{"formula": "orthorhombic CoPd2Ni3(010)", "sg": "No. 38", "case": "7.5 Å film", "xc": "r²SCAN", "vacuum work function [eV]": 4.76}
{"formula": "monoclinic Al2InGa3As4N2", "sg": "No. 8", "xc": "GGA-PBEsol", "ΔEf [eV atom⁻¹]": -0.36}
{"formula": "orthorhombic MoPt(001)", "sg": "No. 51", "case": "14.7 Å film", "xc": "DFT-LDA", "surface energy σ [J/m²]": 2.64}
{"formula": "trigonal Ge2C3Si3", "sg": "No. 156", "xc": "rev-vdW-DF2", "atomic volume [Å^3/atom]": 14.1}
{"formula": "cubic rhenium trioxide", "case": "neutral C_{i}, 32-atom cell, Re-rich", "xc": "GGA-PBEsol", "remark": "doubtful", "E_form [eV]": 3.11}
{"formula": "MoSeTe", "sg": "P-3m1", "case": "sheet, 1 layer", "xc": "GGA-PBE", "remark": "doubtful", "electron affinity χ [eV]": 3.45}
{"formula": "cubic RbKTiCl6", "sg": "No. 216", "xc": "DFT-LDA", "highest zone-center phonon frequency of the computed cell [1/cm]": 342.0}
{"formula": "A-type Y2O3", "sg": "P-3m1", "case": "(0001) surface, 5.9 Å film", "xc": "GGA-PBEsol", "ionization potential (IP) [eV]": 6.41}
{"formula": "Hf3TiS5Se3", "sg": "P3m1", "case": "Nb substituting for Ti, 1 in 4", "xc": "PBE+D3(BJ)", "energy of substitution [eV]": 1.00}
{"formula": "PbSi2N4", "sg": "I-42d", "case": "Al substituting for Pb, 1 in 4", "xc": "GGA-PBE", "a [angstrom]": 6.816, "lattice constant c [angstrom]": 6.988, "doped-site bond distance d_avg, averaged over the 4 nearest neighbours [angstrom]": 1.900, "change in average atomic volume [%]": -3.733}
{"formula": "orthorhombic InAl2Sb3(100)", "sg": "No. 44", "case": "6.7 Å film", "xc": "r²SCAN", "surface energy σ [J/m²]": 0.60}
{"formula": "K2RhF6 (potassium hexafluororhodate(IV))", "case": "thin (10-10)-oriented layer, about 10 Å thick, with Cs for the outermost K", "xc": "r²SCAN", "ionization potential (IP) [eV]": 4.85}
{"formula": "2H-WSSe", "case": "two-dimensional (2D) nanosheet, 1 layer", "xc": "PBE+D3(BJ)", "remark": "doubtful", "electron affinity χ [eV]": 3.23}
{"formula": "tetradymite-type Bi2Se2Te", "case": "two-dimensional (2D) nanosheet, 1 layer", "xc": "PET-OMat-S+D3(BJ) (machine-learned potential)", "ΔEf [eV atom⁻¹]": -0.24}
{"formula": "TiNbB4", "sg": "P-3m1", "case": "neutral Nb vacancy, 54-atom cell, from the pure elements", "xc": "DFT-LDA", "remark": "doubtful: it includes the strain energy of another functional's geometry", "E_form [eV]": 2.90}
{"formula": "hexagonal TaMoC2", "sg": "No. 187", "xc": "GGA-PBEsol", "bulk modulus K [GPa]": 340}
{"formula": "4H-tin disulfide", "case": "two-dimensional (2D) nanosheet, 1 layer", "xc": "r²SCAN+D3(BJ)", "remark": "doubtful: it includes the strain energy of another functional's geometry", "ΔEf [eV atom⁻¹]": -0.54}
{"formula": "monoclinic AuLiTe4(010)", "sg": "No. 13", "case": "8.8 Å film", "xc": "PBE+D3(BJ)", "electron affinity χ [eV]": 3.58}
{"formula": "monoclinic ScIn2Al3Mg3O12", "sg": "No. 8", "xc": "r²SCAN", "ΔEf [eV atom⁻¹]": -2.94}
{"formula": "2H-WS2", "sg": "P63/mmc", "case": "sheet, 3 layers", "lab value": "WS2 (R3m): ionisation energy 5.74 eV (film, 1 layer)", "xc": "rev-vdW-DF2", "ionization potential (IP) [eV]": 5.45}
{"formula": "zincblende SiGe(110)", "sg": "No. 216", "case": "11.9 Å film, hydrogen-capped", "xc": "PBE0@PBE", "calculated direct band gap [eV]": 2.333}
{"formula": "tetragonal strontium molybdate(001)", "case": "9.1 Å film", "xc": "r²SCAN", "electron affinity χ [eV]": 3.30}
{"formula": "rhombohedral Cd3HgZn4Se8", "sg": "No. 160", "case": "neutral V_{Zn} (site 2 of 2), 32-atom cell, from the pure elements", "xc": "MACE-MPA-0 (machine-learned potential)", "E_form [eV]": 2.20}
{"formula": "trigonal Sn8Ge4Pb3Si", "sg": "No. 156", "xc": "r²SCAN", "calculated density [g/cm^3]": 6.117, "avg. NN distance rNN [angstrom]": 2.656, "a [angstrom]": 8.950, "lattice constant c [angstrom]": 7.395, "average distance from Si to its 4 nearest neighbors [angstrom]": 2.533, "average distance from Pb to its 4 nearest neighbors [angstrom]": 2.823}
{"formula": "ilmenite-type lithium tantalate", "sg": "No. 148", "lab value": "LiTaO3 (R3c): bulk modulus 124.6 GPa (single crystal, 298 K, constant E, Reuss value from measured single-crystal elastic constants)", "xc": "GGA-PBE", "bulk modulus K [GPa]": 84}
{"formula": "monoclinic Y2Al2GeSi", "sg": "No. 12", "xc": "r²SCAN", "remark": "doubtful: it includes the strain energy of another functional's geometry", "ΔEf [eV atom⁻¹]": -0.71}
{"formula": "chalcopyrite zinc tin arsenide(110)", "case": "8.3 Å film", "xc": "SCAN", "ionization potential (IP) [eV]": 5.06}
{"formula": "GeC3O8", "sg": "C2", "case": "Al substituting for C (site 2 of 2), 1 in 6", "xc": "DFT-LDA", "calculated widest DOS gap near the Fermi level EF [eV]": 4.151, "calculated HOMO-LUMO energy gap ΔEHL [eV]": 0.116}
{"formula": "tetragonal YScInN3", "sg": "No. 107", "xc": "GGA-PBE", "minimum optical phonon frequency ω_min at the Γ point (imaginary modes negative) [1/cm]": 92.46}
{"formula": "delta′-dititanium nitride", "xc": "r²SCAN", "density of electronic states g(E) within roughly 0.2 eV on either side of the Fermi level [states/eV per atom]": 0.415}
{"formula": "orthorhombic Sb2Se3 (antimony selenide)", "sg": "No. 62", "case": "two-dimensional (2D) nanosheet, 1 layer", "lab value": "Sb2Se3 (orthorhombic, Pbnm setting, Pnma): ionisation energy 5.13 eV ((100) face, XPS valence band edge and secondary electron cut-off)", "xc": "PBEsol+D3(BJ)", "ionization potential (IP) [eV]": 5.29}
{"formula": "Al4InGaSe6", "case": "two-dimensional (2D) nanosheet", "xc": "GGA-PBE", "remark": "doubtful: the cell and its end members may not have kept one structure", "alloy formation energy referenced to the corresponding In5GaSe6 and Al5GaSe6 sheets [meV/atom]": -6.209}